Calculated properties

[r2SCAN+rVV10] Y2PtSe [No. 63], (010) slab: surface formation energy = 0.63 J m⁻²
[DFT-r2SCAN] CaMgAu5 [No. 119]: B0 = 102 GPa
[the study of adsorption in HSE06+D4 (starting from r2SCAN's structures)] Ta2WRe [No. 225], (110) slab: adsorption energy of hydrogen from HSE06 with the D4 dispersion correction = -1.27 eV
[r2SCAN+rVV10] CdAl5 [P6/mmm], (10-10) surface (remark: perhaps lowered by a distortion): surface formation energy = 0.61 J m⁻²
[DFT-r2SCAN] RbK2TbV2O8 [No. 164], (0001) slab (remark: may be polar): surface formation energy = 0.78 J m⁻²
[DFT-r2SCAN] ScCrB4 [Pbam]: elongation of the equilibrium morphology = 1.04, equilibrium morphology flatness = 1.05, Wulff area fraction of the main facet family = 38 %, ⟨γ⟩_Wulff = 2.878 J m⁻², energy of formation for a particle 5 nanometres in size = -0.529 eV/atom, Wulff shape sphericity Ψ = 0.93
[DFT-r2SCAN] Y2Zn16In [No. 160]: volume per atom = 15.9 Å3/atom
[r2SCAN+rVV10] Zn3BeS4 [No. 160]: equilibrium morphology flatness = 1, ⟨γ⟩_Wulff = 0.659 J m⁻²
[the study of a defect (r2SCAN, against HSE06's band edges)] CdZnGe2P4 [No. 82], bismuth incorporated on the germanium sublattice (BiGe): E_f(defect) at EF = (EV + EC)/2 for the most favorable chemical potentials = 1.82 eV, mid-gap defect formation energy minimised over sites and allowed chemical potentials = 1.82 eV
[DFT-r2SCAN] LaRh3B2 [No. 191]: theoretical density = 9.52 g/cm^3, energy relative to the most stable decomposition products = 20 meV atom⁻¹, atomisation energy per atom = 6.16 eV/atom, DOS at EF = 0.49 per eV per atom
[r2SCAN+rVV10] Mg3MnTe4 [No. 115], (001) slab: surface formation energy = 0.61 J m⁻²
[r2SCAN+rVV10] C2H6N4S2 [C2/c], (100) surface: surface formation energy = 0.26 J m⁻²
[r2SCAN+D4] PSe [Pbcn]: E_exfol = 19.8 meV/Å², exfoliation energy excluding the vdW contribution = 7.85 meV/Å²
[DFT-r2SCAN] Sr20Ta8O39 [No. 1]: volume per atom = 15.0 Å3/atom
[r2SCAN+rVV10] MnRh3 [Pm-3m]: formation energy per atom = -0.22 eV/atom
[DFT-r2SCAN] FePd4 [No. 87]: theoretical band gap = 0.00 eV
[DFT-HSE06] SnNb2O6 [C2/c]: formation energy per atom = -2.43 eV/atom
[DFT-r2SCAN] beta′-AgZn [Pm-3m], (210) surface: surface formation energy = 1.11 J m⁻²
[DFT-HSE06] BiSb3Te6 [No. 160]: theoretical band gap = 0.59 eV [experiment: BiSb3Te6 (alloy, R-3m): band gap 0.17 eV (FTIR absorption edge)]
[r2SCAN+U] double perovskite Ba2NiMoO6 [No. 225], element: O, face: (1 1 0): surface oxygen vacancy formation energy = 2.90 eV
[r2SCAN+rVV10] Li2Co3NbO8 [No. 212]: formation energy per atom = -1.97 eV/atom
[DFT-r2SCAN] olivine-type Ca2SnS4: B0 = 42 GPa
[r2SCAN+U] Mn16O31S [No. 42]: theoretical density = 5.14 g/cm^3, energy relative to the most stable decomposition products = 155 meV atom⁻¹, DOS at EF = 0.04 per eV per atom
[DFT-HSE06] Hf3SnO8 [No. 2]: theoretical smallest direct gap = 5.04 eV